| compound | space group | measured | method | remark | result |
|---|---|---|---|---|---|
| Li5Mn2CoP2H4 | No. 69 | - | r²SCAN | - | magnetic moment per atom 0.00 μ_B/atom |
| MgAu2RhO4 | No. 12 | - | r²SCAN | - | density 9.83 g/cc; ΔE vs. competing phases -35 meV/atom; density of states at the Fermi level 0.44 per eV per atom |
| NaLiTe | No. 62 | - | HSEsol | - | formation enthalpy -1.13 eV per atom |
| RbRh2VSe6 | No. 12 | - | r2SCAN+rVV10 | - | formation enthalpy -0.73 eV per atom |
| Mn6FeIr3 | No. 65 | - | r²SCAN | the magnetic order is undecided | magnetic moment per atom 0.00 μ_B/atom |
| Mn3PdB4 | Pm | - | r²SCAN | - | average volume per atom 9.1 A^3/atom |
| ScHf3N5 | No. 8 | - | r²SCAN | - | formation enthalpy -1.96 eV per atom |
| Ba5O2(O2)3 | No. 139 | - | r²SCAN | - | magnetic moment per atom 0.00 μ_B/atom |
| VPS3 | No. 12 | - | r2SCAN+rVV10 | - | density 3.07 g/cc; ΔE vs. competing phases -44 meV/atom; atomisation energy per atom 4.33 eV per atom |
| TiGe2 | No. 139 | TiGe2 (Fddd): volume = 15.97 Å³/atom (diffraction) | r²SCAN | - | average volume per atom 16.1 A^3/atom |
| Mn2Co4GaSn | No. 123 | - | r²SCAN | - | computed band-gap energy 0.00 eV |
| Rb2ThF6 | No. 189 | - | r²SCAN | - | formation enthalpy -3.88 eV per atom |
| rock-salt LaS | No. 225 | formation enthalpy = -456 kJ/mol (298 K) | GGA-PBE | - | formation enthalpy -2.17 eV per atom |
| HfCuGa | P-6m2 | - | GGA-PBE | - | magnetic moment per atom 0.00 μ_B/atom |
| NaCaP | No. 216 | - | r2SCANh | - | computed smallest valence-to-conduction band separation at the same k-point 2.85 eV; density 2.02 g/cc; ΔE vs. competing phases -47 meV/atom |
| Na2Au3Sb2 | R-3m | - | r²SCAN | - | magnetic moment per atom 0.00 μ_B/atom |